DFT results

compound & symmetry & case & method & remark & result & experimental value \\
\hline
orthorhombic ZnYAl4 & Immm, orthorhombic & - & r²SCAN+rVV10 & - & calculated band gap 0.00 eV & - \\
monoclinic YHfAg & P21/m, monoclinic & - & DFT (r2SCAN) & - & a-axis lattice constant 3.424 Å; lattice constant b 5.107 Å; lattice constant c 8.180 Å; theoretical density 8.911 g cm⁻³; mean distance to the closest neighbouring atom 2.960 Å; mean separation ⟨d⟩ between yttrium and its 12 closest neighbors 3.267 Å & - \\
cubic Ra2LaMoO6 & Fm-3m, cubic & (001) plane strained biaxially by -1% & hybrid DFT (HSE06) & - & calculated band gap 0.00 eV & - \\
monoclinic SrGaH5 & P21, monoclinic & with the lattice vectors of BaGaH5 & DD-RSH-CAM & - & calculated band gap 5.06 eV & - \\
orthorhombic PdSn2 & Pnnm, orthorhombic & - & HISS+SOC & - & density of electronic states g(E) within roughly 0.2 eV on either side of the Fermi level 0.310 states/eV per atom & - \\
Sc2RuNi & P4/mmm & at 10 GPa & DFT (r2SCAN) & without LO-TO splitting & highest optical phonon frequency at Γ 349 cm-1 & - \\
rhombohedral NiSnF6 & R-3, rhombohedral & uniaxially strained by -3% along [0001] & hybrid DFT (HSE06) & - & a-axis lattice constant 5.387 Å; lattice constant c 13.36 Å; theoretical density 4.323 g cm⁻³; mean distance to the closest neighbouring atom 1.972 Å; shortest Sn–neighbor distance in the first coordination shell 1.967 Å; d_max from Sn to its first coordination shell 1.967 Å & unstrained NiSnF6 (R-3): a = 5.152, c = 13.763 Å (diffraction) \\
CaCdO2 & P3121 & - & DFT (PBEsol) & - & compression modulus 93 GPa & - \\
cubic barium disilicide & P4332, cubic & (001) plane strained biaxially by -1.2% & DFT (r2SCAN) & - & mean atomic volume 25.2 Å³ per atom & unstrained BaSi2 (P-3m1): volume 25.20 Å³/atom (diffraction) \\
Ti4Ru & I4/m & - & DFT (PBEsol) & - & stiffness matrix element C33 264.9 GPa; stiffness matrix element C44 65.22 GPa; ν_VRH 0.304; aggregate compressional wave velocity VP 6.115 km/s; transverse sound velocity vt of the polycrystalline aggregate 3.242 km/s; elastic-constant Debye temperature TD 432.3 K & - \\
hexagonal Ti4N2AsSb & P-6m2, hexagonal & - & DFT (r2SCAN) & - & calculated band gap 0.00 eV & - \\
hexagonal nickel nitride & P-6m2, hexagonal & with the lattice vectors of Mn3N & DFT (PBEsol) & - & mean distance to the closest neighbouring atom 2.041 Å; mean radius of the first coordination shell around the nickel site 2.304 Å & - \\
YPtNi & Imma & - & MACE-MPA-0 (machine-learned potential) & - & minimum optical phonon frequency ω_min at the Γ point (imaginary modes negative) 67.78 cm-1 & - \\
cubic LiYNiSi & F-43m, cubic & - & AM05 & - & ΔEf -0.56 eV atom⁻¹ & - \\
orthorhombic Nb5Fe & Cmmm, orthorhombic & with the lattice vectors of V5Fe & DFT (PBEsol) & - & minimum optical phonon frequency ω_min at the Γ point (imaginary modes negative) 219.7 cm-1 & - \\
rhombohedral Cu3AsSe3S & R3m, rhombohedral & - & DFT (r2SCAN) & - & mean atomic volume 20.6 Å³ per atom & - \\